## Mn3Co4Al intermetallic (I4/mmm)
r2SCAN results
volume: 11.4 Å3/atom

## CuAl2-type Fe2B
r2SCAN results
volume: 9.1 Å3/atom
experimental value: volume 9.24 Å³/atom (diffraction)